DFT results

When CoIn2 intermetallic (#70) is calculated with PBEsol, the bulk modulus is 104 GPa.

When potassium plumbite (#2) is calculated with r2SCAN, the electronic permittivity by r2SCAN is 3.60.

When Cd4Se3S (#31) is calculated with r2SCAN+rVV10, the volume is 27.5 Å³/atom.

When 3R-copper scandium oxide is calculated with r2SCANh, the volume is 12.7 Å³/atom. In the lab, it shows a volume of 12.75 Å³/atom (diffraction).